Computed values

GGA-PBE gives L21 MnNi2Ge a cell parameter a of 5.806 Å, a crystallographic density D_x of 8.312 g/cc, a mean nearest-neighbour (NN) spacing of 2.514 Å and a shortest interatomic distance of 2.514 Å. Experiment gives it a = 5.822 Å (L2_1 Heusler, cubic, 300 K, x-ray diffraction). r²SCAN predicts that a (010)-oriented surface of GeSi3C [Cm] (5.3 Å film) (remark: doubtful: it includes the strain energy of another functional's geometry) has an E_surf of 1.44 J m-2. GGA-PBEsol gives a (11-20)-oriented surface of Li4AuCuSb2 [R3m] (4.5 Å film) a mean nearest-neighbour (NN) spacing of 2.592 Å, a separation of the film's two opposite outermost atomic planes of 2.932 Å and a shortest interatomic distance of 2.517 Å. GGA-PBE gives Fe-site Co (Co_Fe) in Heusler TiFe2Sn [Fm-3m] (12.5% Co) (remark: doubtful: the average over energy may be far from the value at the Fermi level itself, and can even change the other way) a spin polarisation in the vicinity of the Fermi level of 14.46 %.